First-principles data

1. HgK2GeSe4 [#121]: r²SCAN+rVV10 atomic volume 27.1 Å3/atom
2. CrNiF6 [#87]: HSE atomic volume 13.4 Å3/atom
3. GaCo2Fe3 [#99]: r²SCAN atomic volume 11.6 Å3/atom
4. Hg2O (mercurous oxide) [#63]: GGA-PBEsol atomic volume 19.6 Å3/atom
5. IrLa2O6 [#13]: r²SCAN atomic volume 14.8 Å3/atom
6. CeCuNSe [P4/nmm]: r²SCAN+rVV10 atomic volume 16.8 Å3/atom
7. BaTiO3 [Cmc21]: r²SCAN atomic volume 13.0 Å3/atom; vs observed: BaTiO3 (R3m): volume = 12.83 Å³/atom (diffraction)
8. AlF3 (aluminum trifluoride) [#221], non-spin-polarized: GGA-PBE atomic volume 12.1 Å3/atom; vs observed: AlF3 (R-3c): volume = 10.92 Å³/atom (diffraction)
9. Sn4Ni3 [#12]: GGA-PBE atomic volume 18.3 Å3/atom; vs observed: volume = 17.86 Å³/atom (diffraction)
10. CoCl2 [P-3m1]: r²SCAN+rVV10 atomic volume 19.3 Å3/atom; vs observed: CoCl2 (R-3m): volume = 21.09 Å³/atom (diffraction)
11. FeLiSi2O6 [#4]: r²SCAN+U atomic volume 18.3 Å3/atom; vs observed: FeLiSi2O6 (C2/c): volume = 10.42 Å³/atom (diffraction)
12. Ac3K2Te4 [#164]: r²SCAN+rVV10 atomic volume 43.5 Å3/atom